Benchmark for TmCuAs2 (P4/nmm)

Volume
- calculated, GGA-PBE: 18.39 Å³/atom
- calculated, r²SCAN: 18.07 Å³/atom
- expt.: 18.15 Å³/atom (295 K, diffraction)